DFT results

We ran r2SCANh on NaSbF₆ (No. 225) and found that its computed smallest direct gap is 6.955 eV.

We ran HSE on rock salt AgI and found that its computed smallest direct gap is 3.428 eV. In the lab, AgI (P63mc) shows a band gap of 2.8 eV.

We ran HSE06@PBE on AlYN₂ (No. 166) and found that its computed smallest direct gap is 3.414 eV.

We ran DFT-LDA on In2GaAlO6 (P-6m2) and found that its computed smallest direct gap is 2.354 eV.

We ran GW (G0W0@PBE) on SnZrS₃Se (No. 156) (external pressure of 1.5 GPa) and found that its computed smallest direct gap is 2.021 eV.

We ran r2SCAN+D3(BJ) on Al4PAs3 (Pmm2) and found that its computed smallest direct gap is 1.773 eV.

When W₄S₅Se₃ (No. 6) (Pm ordering, 46% unlike pairs) is calculated with PBE+D3(BJ), the computed smallest direct gap is 1.241 eV.

We ran PW91 on WS3 (P4/ncc) and found that its computed smallest direct gap is 0.961 eV.

We ran GGA-PBEsol on a 2D sheet of ZnHgCl₄ and found that its computed smallest direct gap is 2.593 eV.

When YLaO₃ (No. 156) is calculated with r²SCAN, the computed smallest direct gap is 4.898 eV.

When a 2D sheet of GaIn₃Se₃S (-1.5% equibiaxial in-plane strain) is calculated with DFT-LDA, the computed smallest direct gap is 1.772 eV.

When Zr₂Hf₃Se₁₀ (No. 164) (+1% (0001) biaxial strain) is calculated with HSE06@PBE, the computed smallest direct gap is 1.951 eV.

We ran GW (G0W0@PBE) on Al₂O₃ (No. 160) and found that its computed smallest direct gap is 6.316 eV. As measured, Al2O3 (α (sapphire), R-3c) has a band gap of 8.8 eV.

We ran HSE on brookite TiO₂ and found that its computed smallest direct gap is 3.880 eV. In the lab, TiO2 (Pbca) shows a band gap of 3.2 eV (brookite, direct).

When Al₂AsSb (No. 156) ((0001)-plane biaxial strain: -3%, cell clamped out of plane) is calculated with r²SCAN, the computed smallest direct gap is 1.086 eV.

When beta-BiF₃ (-3% (001) biaxial strain) is calculated with HSE06@PBE, the computed smallest direct gap is 5.851 eV.

When GaInP₂ (No. 156) (external pressure of 6 GPa) is calculated with DFT-LDA, the computed smallest direct gap is 0.929 eV. As measured, Ga0.5In0.5P (alloy, F-43m) at ambient pressure has a band gap of 1.98 eV.

We ran PBEsol0 on Zn₂HgSeTe₂ (No. 156) ((0001)-plane biaxial strain: -3.6%, cell clamped out of plane) and found that its computed smallest direct gap is 0.471 eV.

When Ge₄SSe₃ (No. 6) (+0.5% (001) biaxial strain) is calculated with GW (G0W0@PBE), the computed smallest direct gap is 1.397 eV.

We ran LAK on a 2D sheet of Pb₂Sc₂S₅ and found that its computed smallest direct gap is 2.248 eV.

When a 2D sheet of MoSSe is calculated with HSE06@PBE, the computed smallest direct gap is 1.996 eV.

We ran rev-vdW-DF2 on GeBi₂Sb₂Te₇ (No. 156) and found that its computed smallest direct gap is 0.246 eV.

We ran GGA-PBEsol on SbGaS₂Te (No. 44) (remark: doubtful: the gap is so narrow that the bands may be crossed or inverted) and found that its computed smallest direct gap is 0.128 eV.

We ran PBE+D3(BJ) on ilmenite-type SnCaO₃ (external pressure of 9 GPa) and found that its computed smallest direct gap is 3.336 eV.